Simulation summary

formula  space group  system  theory  remark  result  experimental value
Na₃TaO₄  I4̄2m, tetragonal  -  HSE06  -  theoretical band gap 5.37 eV  -
ScF₃  P6₃/mmc, hexagonal  -  HSE06  -  theoretical band gap 7.24 eV  -
CdSnP₂ chalcopyrite  -  (100)-plane biaxial strain: +2%  PET-OMat-S (machine-learned potential)  -  volume per atom 26.7 Å^3/atom  -
NaCaCoH₆  F4̄3m, cubic  in the unit cell of NaSrCoH₆  HSE06  -  theoretical band gap 4.42 eV  -
AuAlGeSe₄  I4̄, tetragonal  -  PET-OMAD-S (machine-learned potential)  -  elastic stiffness coefficient c44 27.24 GPa; Poisson's ratio νH in the Hill approximation 0.269; polycrystalline longitudinal sound velocity 3.302 km s⁻¹; vt (polycrystal) 1.856 km s⁻¹; ΘD (elastic) 213.0 K  -
TaTi₃V₆W₂  R3m, rhombohedral  -  N12  -  electronic density of states near the Fermi level (within about 0.4 eV) 1.558 states/eV per atom  -
wurtzite ZnSe  -  uniaxial strain ∥ [112̄0]: +3%  HSE06  -  me* 0.13 m₀  unstrained ZnSe (F-43m): electron mass = 0.147 m_e (single crystal, polaron mass, two-photon magnetoabsorption)
ZrGeO₄  I4₁/a, tetragonal  -  PBEsol  -  me* 0.86 m₀  -
FeMn₄Ni₄  I4/mmm, tetragonal  -  PET-OMat-S (machine-learned potential)  not the ground state  G_Hill 101.6 GPa; aggregate Young's modulus Y (VRH) 234.0 GPa; elastic stiffness coefficient c11 270.8 GPa; elastic stiffness coefficient c12 -32.81 GPa; elastic stiffness coefficient c13 83.79 GPa; elastic stiffness coefficient c33 205.0 GPa  -
Nb4Ga3  P6/mmm  -0.5% uniaxial strain along [1-100]  AM05  -  electronic density of states near the Fermi level (within about 0.2 eV) 0.850 states/eV per atom  -
hexagonal perovskite BaNiO₃  -  -  SCAN  -  me* 1.48 m₀  -
Hf₃ZrCu₄  P4/mmm, tetragonal  -  MACE-MPA-0 (machine-learned potential)  -  bulk modulus 116 GPa  -
NiPtCuAl3  Pmm2  -  AM05  -  electronic density of states near the Fermi level (within about 0.2 eV) 0.448 states/eV per atom  -
hcp Ru  P63/mmc  -0.8% biaxial strain in the (0001) plane  MS-PBEl  -  theoretical band gap 0.00 eV  unstrained Ru (P63/mmc): band gap = 0 eV (a metal, no gap)
TiRu2Ni3Al4  P4mm  -  SevenNet-0 (machine-learned potential)  -  elastic stiffness coefficient c44 61.33 GPa; Poisson's ratio νH in the Hill approximation 0.363; polycrystalline longitudinal sound velocity 6.138 km s⁻¹; vt (polycrystal) 2.843 km s⁻¹; ΘD (elastic) 405.5 K  -
Nb₄P₅  I4/m, tetragonal  -  MACE-MPA-0 (machine-learned potential)  without LO-TO splitting  highest optical phonon frequency at Γ 294 1/cm  -
rock-salt YN  Fm-3m  -0.5% biaxial strain in the (111) plane  GW (G₀W₀@r²SCAN)  -  theoretical minimum direct band gap 1.228 eV  unstrained YN (Fm-3m): smallest direct gap = 1.45 eV (powder, optical absorption edge)
La₄PSe₃  I4/mmm, tetragonal  (001)-plane biaxial strain: +2.25%  PBEsol  -  theoretical band gap 0.00 eV  -
Pt₂NiIrAl₆  P3m1, trigonal  -  r2SCAN  -  ρ 8.708 g/cm3; average nearest-neighbor distance 2.493 Å; unit-cell parameter a 4.148 Å; lattice constant c 10.28 Å; average distance from the Ir site to its 11 nearest neighbors 2.621 Å  -
Pt₄NiAl₂Ru₃  Amm2, orthorhombic  -  PBEsol  -  ρ 14.47 g/cm3; average nearest-neighbor distance 2.610 Å; unit-cell parameter a 3.882 Å; b 3.810 Å; lattice constant c 18.56 Å; average distance from the Ru site to its 12 nearest neighbors 2.691 Å  -
MnTeS₂  R3̄m, rhombohedral  (0001)-plane biaxial strain: +1%  LDA  -  energy difference ΔE with respect to the unstrained lattice 2.112 meV/atom; average of the two in-plane principal stresses (tension taken as positive) 1.685 GPa  -
CaPdSn₆  P4/mmm, tetragonal  -  HSE06  doubtful: it includes the strain energy of another functional's geometry  formation enthalpy -0.21 eV/atom  -
C18H10Cl2  P-1  at 4 GPa  HSE06+D3(BJ)  without LO-TO splitting  highest optical phonon frequency at Γ 3260 1/cm  -
Al₅P₂AsSb₂  Imm2, orthorhombic  -  PBEsol  -  me* 0.21 m₀  -